V4Mo3Fe (P4/mmm)
functional: LAK
remark: doubtful
net magnetic moment: 0.05 μB/atom

YCr2Si2 (#139), -2% equibiaxial strain in (001)
functional: r2SCAN
density of states within about 0.2 eV of the Fermi level: 0.382 states/eV per atom
largest spin moment on one atom: 2.451 μB

Nb3Ni4 (I4/mmm), -1.5% biaxial strain in the (110) plane
functional: r2SCAN
density of states within about 0.2 eV of the Fermi level: 0.610 states/eV per atom
energy relative to the unstrained cell: 7.828 meV/atom
mean in-plane stress, positive in tension: -5.781 GPa

YFe2Al2 (#139)
functional: r²SCAN+rVV10
net magnetic moment: 0.77 μB/atom

vacancy-ordered double perovskite Rb2SeBr6, -1.2% uniaxial deformation along [111]
functional: PBEsol
calculated smallest direct gap: 1.919 eV

CS2 (P42/mnm), +0.75% biaxial strain in the (001) plane
functional: LDA
remark: without LO-TO splitting
highest zone-center phonon frequency: 1532 cm-1
measured: unstrained CS2 (Cmce): highest zone-centre phonon = 1530 cm⁻¹ (ATR infrared)

Sc5In2N7 (#12), C2/m site ordering, fraction of unlike pairs = 38%
functional: PBEsol
calculated band gap: 0.81 eV

MnPd5As (#123), up-up-down spin configuration
functional: PBEsol
remark: doubtful
energy relative to the parallel start: 78.94 meV per Mn atom

In5BiS9 (#8)
functional: r²SCAN+D3(BJ)
mean distance from the S site to its first shell of neighbours: 2.708 Å

Sb4Te3 (#166), -1.5% uniaxial deformation along [11-20]
functional: PBEsol
volume: 30.8 Å³/atom

FeAu (Pm-3m)
functional: GAM
remark: not the ground state; doubtful
mean Fermi velocity: 2.512 10⁵ m/s

Ti3Cu2Al4 (#12)
functional: PBEsol
calculated band gap: 0.00 eV

NiCuAl4 (#156)
functional: PET-OMat-S (machine-learned potential)
formation energy: -0.18 eV/atom

CaSnF6 (#225)
functional: vdW-DF-C09
volume: 19.0 Å³/atom

AgSbS16F6 (#15)
functional: HSE06+D3(BJ)
remark: doubtful
mean electron effective mass: 1.86 m_e

cubic CsPbCl3, -2% equibiaxial strain in (001)
functional: GW (G0W0@LDA)
calculated smallest direct gap: 2.817 eV

Eu2Zn2GeSn (P-6m2)
functional: HSE06
remark: doubtful: it relaxed to a cell whose proportions differ from the given one's by over 8%
transverse speed of sound in a polycrystal: 2.265 km/s
elastic Debye temperature: 251.5 K

MnFe2Sn (#123)
functional: HSE06
net magnetic moment: 1.09 μB/atom
measured: MnFe2Sn (P63/mmc): saturation moment per atom = 1.468 μB (polycrystal, 10 K)

ZrFeC2 (#129)
functional: PBEsol
volume: 10.0 Å³/atom

CuCrS2 (#194)
functional: PBEsol
hole mass (harmonic mean over directions): 1.358 m_e
largest spin moment on one atom: 2.828 μB
measured: CuCrS2 (R3m): ordered moment = 2.37 μB (for Cr, by neutron diffraction)

Ru3Ag2Co7 (#156)
functional: BEEF-vdW
remark: doubtful: it includes the strain energy of another functional's geometry
formation energy: 0.26 eV/atom

SrCaSnP2 (#36)
functional: PET-MAD-S 1.6 (machine-learned potential)
lowest optical phonon at the zone centre (negative if imaginary): 40.00 cm⁻¹

ordered In0.5Ga0.5Sb0.75As0.25 (#6)
functional: PET-MAD-S 1.6 (machine-learned potential)
bulk modulus: 48 GPa

Ga6AlAsSb6 (R3m), at 1 GPa
functional: r2SCAN
lattice constant a: 4.276 Å
lattice constant c: 73.26 Å
density: 5.372 g/cm³
mean distance to the nearest neighbour: 2.598 Å
shortest distance from As to its first shell of neighbours: 2.449 Å
longest distance from As to its first shell of neighbours: 2.568 Å